First-principles data

formula; symmetry; system; theory; remark; result; observed
rhombohedral CaPdSb₂O₆; R3; -; PBEsol; -; bulk modulus 50 GPa; -
cubic PdCuIn₂; Fm3̄m; -; r2SCAN; -; formation energy -0.2 eV/atom; -
Zr3Hf3Ge2Si; P-62m; -; r2SCAN+SOC; -; density of states within about 0.4 eV of the Fermi level 0.550 states/eV per atom; -
orthorhombic Pb₂HfTiO₆; Imm2; -; optB86b-vdW; -; theoretical band gap 1.6 eV; -
tetragonal CaNi₂Ge₂; I4/mmm; -; TM; -; formation energy -0.6 eV/atom; -
orthorhombic KNbO₃; Amm2; [001]–[100] shear strain: +2.25%; r2SCAN; -; "lowest optical phonon at the zone centre (negative if imaginary) 143.9 cm⁻¹; mean electronic relative permittivity 4.849; long-wavelength refractive index (mean over directions) 2.202"; unstrained KNbO3 (Amm2): electronic permittivity = 4.5 (single crystal, at 1060 nm, square of refractive index at 1.06 um), refractive index = 2.33 (at 633 nm)
monoclinic InGaSb₂Se₂Te₄; Pm; -; HSE06+D3(BJ); doubtful: it includes the strain energy of another functional's geometry; formation energy -0.2 eV/atom; -
hexagonal ZrPt₆Si₄; P6̄m2; -; PBEsol; -; formation energy -0.8 eV/atom; -
hexagonal In₂CoSn; P6₃/mmc; -; r2SCAN; doubtful; lowest optical phonon at the zone centre (negative if imaginary) 46.48 cm⁻¹; -
Sc2TeS; R3m; -1% biaxial strain in the (11-20) plane; r2SCAN; -; "mean Fermi velocity 2.745 10⁵ m/s; energy relative to the unstrained cell 2.425 meV/atom; mean in-plane stress, positive in tension -1.857 GPa"; -
tetragonal ordered PbS₀.₅Se₀.₅; I4₁/amd; -; BEEF-vdW; without LO-TO splitting; highest zone-center phonon 167 cm-1; -
rhombohedral LaScSbTe; R3m; -; MS1; -; theoretical band gap 0.0 eV; -
tetragonal YMn₂Ga₂C; P4/mmm; -; HISS; without LO-TO splitting; highest zone-center phonon 533 cm-1; -
Pt2Co5NiGe4; Fmm2; -; HSE06; doubtful: the cell isn't fully relaxed; magnetic moment 0.7 μB/atom; -
rhombohedral CdY₂SiO₆; R3̄; -; EV93; -; theoretical band gap 4.0 eV; -
Co2NiCdN; P4/mmm; on the lattice of Co2NiZnN; LDA; -; magnetic moment 0.2 μB/atom; -
orthorhombic SrZrO₃; Pnma; [010]–[100] shear strain: +2.25%; rigid-ion Morse (force field); -; "energy relative to the unstrained cell 1.768 meV/atom; shear stress 1.795 GPa"; -
cubic TiCo₂In; Fm3̄m; -; SevenNet-l3i5 (machine-learned potential); -; lowest optical phonon at the zone centre (negative if imaginary) 89.95 cm⁻¹; -
rhombohedral HgAl₄Sb₄S; R3m; -; PBEsol; -; formation energy -0.2 eV/atom; -
hexagonal ordered Mg₀.₇₅Zn₀.₂₅O; P6̄m2; -; LAK; -; volume 11 Å³/atom; -
orthorhombic RuP; Pnma; -; HSE06; -; theoretical band gap 0.0 eV; -
InGeGaSe3; Fmm2; -; PET-MAD-S 1.6 (machine-learned potential); -; volume 23 Å³/atom; -
MgNi2Si2; I4/mmm; -; PBEsol; -; "resistivity times mean free path, ρλ (in the basal plane) 9.720 10⁻¹⁶ Ω m²; resistivity times mean free path, ρλ (along c) 10.65 10⁻¹⁶ Ω m²; Poisson's ratio (Hill average) 0.398; longitudinal speed of sound in a polycrystal 5.971 km/s; transverse speed of sound in a polycrystal 2.459 km/s; elastic Debye temperature 345.6 K"; -
Hg2Zn3S3Se2; R3m; -; r2SCAN; -; "density 6.082 g/cm³; mean distance to the nearest neighbour 2.409 Å; lattice constant a 4.007 Å; lattice constant c 50.17 Å; mean distance from the Hg site to its 4 nearest neighbours 2.580 Å"; -
trigonal InGaBP₃; P3m1; uniaxial strain ∥ [0001]: -3%; GW (G0W0@PBEsol); -; theoretical band gap 0.6 eV; -
trigonal AuSnSb; P3m1; -; PET-MAD-S 1.6 (machine-learned potential); -; volume 25 Å³/atom; -
tetragonal LaPdMnGe₂; I4̄m2; pressurized to 10 GPa; PBEsol; -; magnetic moment 0.7 μB/atom; -
hexagonal InGaSe₃; P6₃/mmc; -; PBEsol; without LO-TO splitting; highest zone-center phonon 260 cm-1; -
K3NaN4Cl2; Cm; -; HSE06; -; volume 23 Å³/atom; -
rhombohedral In₃AlAs₃Sb; R3m; -; PBEsol; -; "elastic constant C44 23.51 GPa; Poisson's ratio (Hill average) 0.293; Vickers hardness (empirical estimate) 3.924 GPa; longitudinal speed of sound in a polycrystal 4.111 km/s; transverse speed of sound in a polycrystal 2.223 km/s; elastic Debye temperature 242.3 K"; -
monoclinic Cu₄SnSiS₆; Cm; (001) plane strained biaxially by -3.6%; DD-PBE0; -; theoretical band gap 1.0 eV; unstrained Cu2Sn0.5Si0.5S3 (alloy, Cc): band gap = 1.4 eV
monoclinic ordered BeBr₁.₅I₀.₅; Cm; -; LDA; -; electron effective mass 0.52 m_e; -